Calculated properties

PET-OMat-S (machine-learned potential) gives CaMgC2N4 [R-3m] a volume of 13.0 Å³/atom.
r2SCAN+D3(BJ) predicts that V3Te2Se4 [Cm] (+2% uniaxial strain along [010]) has a volume of 21.4 Å³/atom.
PET-MAD-S 1.6 (machine-learned potential) gives Pb3ZrTi2O9 [Pm] (+0.8% uniaxial strain along [001]) a volume of 13.5 Å³/atom.
PBEsol predicts that TiNb2AlC2 [P63/mmc] has a volume of 12.8 Å³/atom.
r2SCAN gives LiAlSe2 [Fdd2] a volume of 23.1 Å³/atom.
HSE12s predicts that Pd5NiGe4 [Pm] has a volume of 15.3 Å³/atom.
r2SCAN predicts that VNb2Ta2N5 [P-6m2, hexagonal] has a volume of 10.4 Å³/atom.
HSE06 predicts that C14H18Br2At2N2 [P-1, triclinic] (uniaxially strained by -1.5% along [100]) has a volume of 15.2 Å³/atom.
r2SCAN gives Ga3CoSc3Ge2 [P-62m, hexagonal] a volume of 16.7 Å³/atom.
mBEEF gives Co2ZrSi2 [I4/mmm] (-3% uniaxial strain along [100]) a volume of 12.8 Å³/atom.
r2SCAN+rVV10 predicts that Ag2CoSc3 [Cmmm, orthorhombic] (+1.2% (001) biaxial strain) has a volume of 18.2 Å³/atom.
PET-MAD-S 1.6 (machine-learned potential) gives CuInTe2 [Pmn21] a volume of 30.4 Å³/atom. Measurements on CuInTe2 (I-42d) find a volume of 29.33 Å³/atom (diffraction).
HSE06 gives PbCaK2Cl6 [Fm-3m, cubic] a volume of 33.8 Å³/atom.
rev-vdW-DF2 predicts that PbWS2Se2 [P3m1, trigonal] has a volume of 22.5 Å³/atom.
optB88-vdW predicts that AlIn2P2As [Cm, monoclinic] has a volume of 25.5 Å³/atom.
r2SCAN+D3(BJ) predicts that Zr3SSe3Te2 [P3m1, trigonal] has a volume of 26.8 Å³/atom.
rVV10 gives CH7In3O [P-1, triclinic] a volume of 16.1 Å³/atom.
HSE06 predicts that Ir13Mn3 [Amm2, orthorhombic] (remark: not the ground state; doubtful) has a volume of 14.1 Å³/atom.
r2SCAN gives AgMn2Hf3 [P4/mmm, tetragonal] (under 15 GPa pressure) a volume of 15.5 Å³/atom.
SevenNet-l3i5 (machine-learned potential) predicts that Sc9Al3SO2 [P-3m1] has a volume of 18.8 Å³/atom.
PET-OMat-S (machine-learned potential) gives Sc3SbTe2 [C2/c, monoclinic] a volume of 25.7 Å³/atom.
CHGNet 0.3.0 (machine-learned potential) gives Ti3Si5Ge [C2] (-0.75% uniaxial strain along [100]) a volume of 14.5 Å³/atom.
rev-vdW-DF2 gives TeOI2 [Pmmn, orthorhombic] a volume of 32.5 Å³/atom.
rVV10 predicts that WPtSe4 [C2/m, monoclinic] has a volume of 23.4 Å³/atom.
LDA predicts that hcp Mg [P63/mmc] (+2% biaxial strain in the (0001) plane) (remark: doubtful: the k-mesh, or the interpolation on it, may be too coarse) has a volume of 22.3 Å³/atom. Experimentally, unstrained Mg (P63/mmc) has a volume of 23.79 Å³/atom (diffraction).
r2SCAN predicts that HfRu6Sn [P4/mmm] has a volume of 15.1 Å³/atom.
r2SCAN gives ZrHfGeO6 [I4mm, tetragonal] a volume of 10.3 Å³/atom.
rVV10 predicts that Se [C2/m] has a volume of 28.1 Å³/atom. As measured, Se (P21/c) has a volume of 28.47 Å³/atom (173 K, diffraction).
LDA predicts that Hg4SSe2Te [P4mm, tetragonal] has a volume of 22.8 Å³/atom.
rev-vdW-DF2 gives H3Se2 [P1, triclinic] (under 3 GPa pressure) a volume of 13.8 Å³/atom.
r2SCAN gives AuAg2Sn4 [C2/m] (-1.5% biaxial strain in the (001) plane) a volume of 23.1 Å³/atom.
r2SCAN predicts that Ta2TiYO8 [I-4, tetragonal] has a volume of 11.4 Å³/atom.